DFT results

* CuSeO4 [Cmcm, no. 63], +1.5% [100] uniaxial strain: PBEsol largest spin moment on one atom 0.631 μB, energy relative to the unstrained cell 0.985 meV/atom, uniaxial stress, positive in tension 1.851 GPa; vs observed: CuSeO4 (Pnma): ordered moment 0.9 μB (for Cu, give or take 0.1, at 7.2 K, by neutron diffraction, on a powder)
* Be3CoO4 [Amm2, no. 38]: r²SCAN+rVV10 (remark: not the ground state) largest spin moment on one atom 2.389 μB
* Sr2MnSi3 [Pnnm, no. 58]: PBE largest spin moment on one atom 3.650 μB
* LiCrSi2O6 pyroxene [C2/c, no. 15], magnetic ordering: ferromagnetic: HSE06 largest spin moment on one atom 2.865 μB; vs observed: LiCrSi2O6 (P21/c): ordered moment 2.06 μB (for Cr, by neutron diffraction)
* AgCrSe2 [R3m, no. 160]: LDA largest spin moment on one atom 3.204 μB; vs observed: ordered moment 2.58 μB (layered R3m, ordered Ag, for Cr, 1.5 K, neutron powder diffraction)
* chromite (FeCr2O4), +2% biaxial (001) strain at constant perpendicular cell length: r²SCAN+rVV10 largest spin moment on one atom 3.275 μB
* Co2Ag2AlAs [P3m1, no. 156]: PBE (remark: doubtful) largest spin moment on one atom 0.188 μB
* TiBiSc2O6 [R3, no. 146]: r2SCAN largest spin moment on one atom 0.479 μB
* BaCrOF4 [Fdd2, no. 43]: PBE+U largest spin moment on one atom 2.150 μB
* KFeV2O7 [P2/c]: r2SCAN largest spin moment on one atom 4.090 μB
* Ca3Co2TiO8 [P2_1, no. 4]: PBE+U largest spin moment on one atom 3.060 μB
* BaAs2V2O8 [R-3]: r2SCAN largest spin moment on one atom 2.490 μB